We ran HSE on NbMo5Ir2 in P-4m2 and found that its electronic DOS in a window of about ±0.4 eV centered on the Fermi energy is 0.836 states/eV per atom.
We ran r²SCAN on a (1 1 0)-oriented surface of Rh4NiIn5 in P4/mmm (6.6 Å thin film) and found that its γ_surf is 1.2 J m⁻².
When Li3NdBi2 in P-3m1 is calculated with GGA-PBEsol, the cell parameter a is 4.657 Å, the unit-cell parameter c is 7.360 Å, the theoretical density is 7.002 g/cm^3, the mean distance to the closest neighbouring atom is 2.889 Å and the shortest interatomic contact is 2.794 Å. Measurements on Li3NdBi2 (P-3m1) find a = 4.66, c = 7.422 Å (single crystal, 200 K, single-crystal X-ray diffraction).
When a sheet of W2SeTe3 in Cm (1 layer) is calculated with r2SCAN+rVV10, the mean distance to the closest neighbouring atom is 2.627 Å, the z_max − z_min of the atomic positions is 3.679 Å, the cell parameter a is 3.475 Å and the unit cell dimension b is 6.015 Å.
When substitutional Br on the I site (site 1 of 2) in a sheet of ZrI2 (1 out of 24) is calculated with HISS, the EA is 3.7 eV.
When the (11-20) surface of LaIrZn in P-6m2 (4.3 Å film) is calculated with HSEsol, the calculated band gap Eg is 0.0 eV.
We ran DFT-LDA on an ultrathin sheet of ZrSSe in Pmn21 (N = 3 layers) (remark: doubtful) and found that its EA is 5.5 eV.
We ran HSE12s on a (10-11)-oriented surface of AuAg4 in R-3m (9.9 Å thin film) (remark: doubtful: it includes the strain energy of another functional's geometry) and found that its γ_surf is 0.9 J m⁻².
We ran OFR2 on the neutral Bi self-interstitial in Sr2BiF2 in I4/mmm (supercell size: 25 atoms, reference: pure elements) (remark: doubtful: it includes the strain energy of another functional's geometry) and found that its ΔEf is 2.1 eV.
When a (1 0 0)-oriented surface of LaZnAl in Pnma (11.5 Å thin film) is calculated with HSE (remark: doubtful: it includes the strain energy of another functional's geometry), the γ_surf is 1.3 J m⁻².
When Fe5Co4Ni in P4/m is calculated with BLYP, the electronic DOS in a window of about ±0.4 eV centered on the Fermi energy is 0.970 states/eV per atom, the spin polarisation in the vicinity of the Fermi level is -69.93 % and the largest on-site spin moment is 2.743 Bohr magnetons.
We ran HSE on a neutral Zn-on-Ge antisite in CaZnGe in P63/mmc (24-atom cell, from the pure elements) (remark: doubtful: it includes the strain energy of another functional's geometry) and found that its ΔEf is 1.6 eV.
When a (0001)-oriented surface of FeCu2Al4 in R-3m (19.7 Å thin film) is calculated with GGA-PBEsol, the mean distance to the closest neighbouring atom is 2.460 Å, the z_max − z_min of the slab's atomic positions is 18.05 Å and the shortest interatomic contact is 2.435 Å.
We ran r²SCAN on substitutional Cd on the Cu site in AgCu in R-3m (1 out of 16) and found that its cell parameter a is 2.781 Å, its unit-cell parameter c is 13.31 Å, its average distance from the impurity site to the 12 nearest atoms is 2.845 Å and its change in average atomic volume is 1.800 %.
We ran MACE-MPA-0+D3(BJ) (machine-learned potential) on SrZnO2 in P3121 and found that its G_VRH is 28.96 GPa, its Hill-averaged Young's modulus is 78.83 GPa, its C11 is 139.9 GPa, its C12 is 88.42 GPa, its C13 is 68.72 GPa and its C33 is 124.4 GPa.
When substitutional Mo on the Nb site (site 2 of 2) in triclinic BiNbO4 (1 out of 4) is calculated with optPBE-vdW (remark: doubtful: it includes the strain energy of another functional's geometry), the substitutional energy is 3.2 eV.